Crystal	Symmetry	System	Method	Remark	Result	measured
trigonal TiZrTaS6	P3m1	-	HSE06+D3(BJ)	-	ΔH_f -1.53 eV per atom	-
Ni3Si	Pm-3m	+2.25% shear strain between [110] and [001]	r²SCAN	-	minimum optical phonon frequency ω_min at the Γ point (imaginary modes negative) 206.6 cm^-1	-
BeO	P63/m	at 3 GPa	r²SCAN	without LO-TO splitting	highest-frequency Γ mode without LO–TO splitting 1077 cm^-1	BeO (bromellite, P63mc) at ambient pressure: highest zone-centre phonon = 1097 cm⁻¹ (Raman)
monoclinic Be2Zn4S2Te3Se	C2	-	r²SCAN	-	mean clamped-ion dielectric constant 6.686; directionally averaged long-wavelength refractive index 2.586	-
monoclinic MoP2	C2/m	-	PET-OMat-S (machine-learned potential)	-	volume 14.7 A^3/atom	-
orthorhombic Mg2La3ScZr2O2	Fmmm	-	r²SCAN	-	density of states within about 0.4 eV of the Fermi energy 0.801 states/eV per atom; highest zone-center phonon frequency of the computed cell 410.3 cm^-1	-
γ′-Ni3Al	Pm-3m	-1% uniaxial strain parallel to [001]	revTPSS	-	density of states within about 0.2 eV of the Fermi energy 0.716 states/eV per atom; average band velocity magnitude at E_F 2.706 10⁵ m/s; DOS spin polarization near E_F -55.55 %; max. atomic spin moment m_s 0.295 Bohr magnetons	unstrained Ni3Al (cubic Cu3Au type (L1_2), Pm-3m): ordered moment = 0.075 μB (for Ni, magnetisation)
GeIn4STe6	P-3m1	on the lattice of GeSc4STe6	HISS+SOC	-	calculated bandgap energy 0.00 eV	-